Calculated properties

compound; space group; system; method; remark; calculated lowest direct band-gap energy E_dir [eV]; measured
trigonal Cd3ZnTe4; No. 156; -; PW91; -; 0.592; -
trigonal Zn7CdS8; No. 156; constrained to the MgZn7S8 lattice; HSE06@PBE; -; 3.049; -
orthorhombic BaSrTi2O6; No. 25; -; DFT (PBEsol); -; 2.258; BaSrTi2O6 (alloy, Pm-3m): smallest direct gap 3.96 eV (film, optical transmittance)
Sc2AlN3; I4/mmm; -; DFT-LDA; doubtful: the gap is so narrow that the bands may be crossed or inverted; 0.261; -
tetragonal ZrSi5N8; No. 82; uniaxial strain ∥ [100]: -0.8%; HSE06@PBE; -; 4.570; -
trigonal MgGe2SiO5; No. 156; at p = 0.5 GPa; r2SCAN+rVV10; doubtful: the gap is so narrow that the bands may be crossed or inverted; 0.371; -
tetragonal LiAsO2; No. 99; constrained to the LiSbO2 lattice; HSE06@PBE; -; 2.618; -
Sr2TiSnO6; P4/mmm; -; MS2; -; 3.451; -